DFT results

Experiment gives CrF2 (P21/c) a formation enthalpy of -778 kJ/mol (298 K). chromium(II) fluoride (CrF2) (space group P21/c) was studied in B3LYP, where its formation energy from the elements equals -2.93 eV atom⁻¹.
Measurements on LaGaO3 (Pnma) find a volume of 11.78 Å³/atom (diffraction). Within HSE06 hybrid DFT, orthorhombic perovskite lanthanum gallate is found to have an atomic volume of 11.8 Å^3/atom.
Measurements on CoCO3 (R-3c) find a = 4.658, c = 14.958 Å (calcite type (cobalticalcite), 299 K, X-ray diffraction). spherocobaltite (cobalt carbonate) was studied in HSE06+D3 (remark: D3 may have made this false), where its lattice parameter a equals 4.642 Å and its c-axis length equals 14.822 Å.
Within DFT-LDA, α-MoO3 (space group Pnma) (remark: the highest of several in any direction) is found to have a longitudinal-optical (LO) phonon frequency at the Brillouin zone center of 1048 1/cm.
T′-Nd2CuO4 (space group I4/mmm) was studied in r2SCAN+D3 (remark: with HSE06's ε∞), where its highest Γ-point phonon frequency including LO-TO splitting equals 629 1/cm.
Within PBE0, spinel manganese thiochromite (space group Fd-3m) is found to have a calculated min. direct gap of 3.23 eV.
In experiments on Ge3N4 (Fd-3m), the shear modulus is 188 GPa (laser ultrasonics). Within r2SCAN+rVV10, cubic spinel germanium nitride is found to have a modulus of elasticity in shear (isotropic) of 183 GPa, a polycrystalline elastic modulus E of 443 GPa, a Poisson's ratio of a randomly oriented polycrystal of 0.207, a c11 of 410 GPa, a c12 of 173 GPa and a c13 of 173 GPa.
chalcopyrite copper gallium sulfide was studied in PBE0, where its modulus of elasticity in shear (isotropic) equals 37.9 GPa, its polycrystalline elastic modulus E equals 98.2 GPa, its Poisson's ratio of a randomly oriented polycrystal equals 0.297, its c11 equals 110 GPa, its c12 equals 63.0 GPa and its c13 equals 65.8 GPa.
When Ir (Fm-3m) is measured, the volume is 14.15 Å³/atom (diffraction). fcc Ir (space group Fm-3m) was studied in r2SCAN, at 300 K with vibrations, where its atomic volume equals 14.3 Å^3/atom.
In the lab, CoAl (Pm-3m) shows a formation enthalpy of -26 kcal/mol (298 K). B2 cobalt aluminide was studied in r2SCAN meta-GGA, where its formation energy from the elements equals -0.54 eV atom⁻¹.
In the lab, Ru2TiSi (Fm-3m) shows a = 5.96 Å (L2_1, powder, XRD Rietveld refinement). Within r2SCAN+D3, Ru2TiSi (space group Fm-3m) is found to have a lattice parameter a of 5.933 Å.
In the lab, Ga2Se3 (Cc) shows a = 6.66 Å (diffraction structure determination, on the paper's own axes). monoclinic gallium(III) selenide was studied in HSE06 hybrid DFT, where its lattice parameter a equals 6.744 Å, its lattice parameter b equals 11.893 Å, its c-axis length equals 6.698 Å and its ∠(a, c) equals 108.41 degrees.